DFT-PBEsol run on rubidium thorium gold sulfide (Rb2ThAu2S4) in No. 12 (remark: doubtful: this method may have relaxed the cell to another structure than the given one) finished: hole eff. mass (directional harmonic avg.) = 0.545 m_e
DFT-PBEsol run on Ga7N2P2As3 in R3m finished: average volume per atom = 19 A^3/atom
r2SCAN+D3(BJ) run on CaAgSb in F-43m finished: theoretical bandgap = 0.3 eV
DFT-PBEsol run on Ca3GeO in No. 74, +0.75% biaxial strain in the (001) plane finished: E(ε) − E(0) = 1.001 meV per atom, mean in-plane normal stress in the tension-positive convention = 1.035 GPa
DFT-HSE06 run on barium strontium calcium telluride (BaSr2CaTe4) in No. 10, -0.5% biaxial strain in the (100) plane finished: theoretical direct band gap = 2.349 eV
PET-OMat-S (machine-learned potential) run on Ir2CoNi intermetallic in No. 119 finished: incompressibility = 239 GPa
PET-OMAD-S (machine-learned potential) run on calcium rhodium silicide (Ca2RhSi) in No. 38 finished: formation energy = -0.6 eV/atom
PET-OMat-S (machine-learned potential) run on indium gallium aluminum phosphide (In4GaAl3P8) in No. 115 finished: average volume per atom = 23 A^3/atom
optB86b-vdW run on lead germanide (PbGe7) in No. 115 finished: incompressibility = 53 GPa
DFT-PBEsol run on Mg2Hg2S2SeTe in Cm finished: Hill shear modulus = 13.99 GPa, aggregate Young's modulus Y (VRH) = 38.26 GPa, highest Γ-point phonon frequency of the simulation cell = 336.1 cm⁻¹, E_mix (ref. Hg4S2SeTe and Mg4S2SeTe, both Cm) = 17.20 meV per atom, Voigt-Reuss-Hill Poisson ratio ν_VRH = 0.367, polycrystalline longitudinal sound velocity = 3.471 km/s
SCAN run on titanium nitride (Ti4N) in No. 221, on the lattice of Zr4N finished: spin polarization near EF = -30.29 %, largest on-site spin moment = 0.982 μ_B
OFR2 run on yttrium aluminum boride (YAlB) in No. 63 finished: formation energy = -0.3 eV/atom
rVV10 run on Sb2S3 (antimony trisulfide) in No. 14, +1.6% biaxial strain in the (010) plane finished: E(ε) − E(0) = 2.695 meV per atom, mean in-plane normal stress in the tension-positive convention = 0.994 GPa
PBEsol+DMFT run on Mg5NiO6 in C2/m finished: maximum long-time d-shell magnetic moment in the paramagnetic phase = 1.884 μ_B, largest instantaneous d-shell magnetic moment = 1.913 μ_B
DFT-PBEsol run on Al3GaAsSb3 in No. 160 finished: formation energy = -0.2 eV/atom
DFT (LDA) run on YIr in P63/mmc finished: average volume per atom = 21 A^3/atom [measured: YIr (Pm-3m): volume = 19.65 Å³/atom (diffraction)]
DFT-PBEsol run on WNi8 intermetallic in No. 139 finished: density of states N(E) averaged over approximately EF ± 0.2 eV = 1.216 states/eV per atom, Hill shear modulus = 103.4 GPa, aggregate Young's modulus Y (VRH) = 272.4 GPa, elastic modulus C11 = 420.2 GPa, elastic modulus C12 = 116.4 GPa, elastic modulus C13 = 208.2 GPa
DFT-r2SCAN run on MgHfPd2 in Fm-3m, +1% biaxial strain in the (111) plane (remark: without LO-TO splitting) finished: highest phonon wavenumber at q = 0 (without LO–TO splitting) = 268 cm⁻¹
MS0 run on Sn3Si7 in I-4m2, at 1 GPa finished: theoretical bandgap = 0.0 eV
PET-OMAD-S (machine-learned potential) run on titanium niobium arsenide (TiNbAs) in No. 129 finished: average volume per atom = 16 A^3/atom
DFT-r2SCAN run on TiAu4Zn3 in P4/mmm finished: a-axis lattice constant = 4.474 Å, unit-cell edge length c = 6.397 Å, density = 13.38 g/cm^3, mean nearest-neighbor separation = 2.749 Å
DFT-PBEsol run on PtPdCo4 in F-43m finished: net spin moment = 1.3 Bohr magnetons per atom
DFT-HSE06 run on Cu2O (cuprous oxide) in No. 225 finished: theoretical bandgap = 0.0 eV [measured: Cu2O (phase not stated): band gap = 2.1 eV (298 K, from conductivity slope or optical absorption edge, not stated which)]
LAK run on Zn4MgSeTe4 in No. 160 (remark: doubtful: it includes the strain energy of another functional's geometry) finished: formation energy = -0.7 eV/atom
DFT-r2SCAN run on Ge2Si3 in No. 8 finished: theoretical bandgap = 0.7 eV
HSE12 run on cubic GaFeMn2, -2% biaxial strain in the (001) plane (remark: doubtful) finished: average volume per atom = 16 A^3/atom
DFT-r2SCAN run on lithium copper titanium selenide (LiCu3TiSe4) in No. 215 finished: lowest optical phonon frequency at Γ (imaginary shown as negative) = 69.04 cm⁻¹
PET-OMat-S (machine-learned potential) run on indium scandium aluminum antimonide (InScAl3Sb5) in No. 44 finished: incompressibility = 44 GPa
DFT-PBEsol run on TaNbPt2Pd8 intermetallic in No. 12, +4.5% uniaxial strain along [100], other dimensions held finished: lowest optical phonon frequency at Γ (imaginary shown as negative) = 45.44 cm⁻¹
DFT-PBEsol run on lithium yttrium lutetium arsenide (Li6YLuAs4) in No. 12, +3% biaxial strain in the (100) plane, other dimensions held finished: lowest optical phonon frequency at Γ (imaginary shown as negative) = 75.41 cm⁻¹
DFT-PBEsol run on barium magnesium zinc germanide (Ba4Mg3ZnGe4) in No. 121 finished: polycrystalline longitudinal sound velocity = 3.689 km/s, polycrystalline transverse sound velocity = 2.204 km/s, ΘD (elastic) = 241.8 K
PET-OMat-S (machine-learned potential) run on Ru3Mn3NbTa2Ti3 in No. 35 finished: average volume per atom = 15 A^3/atom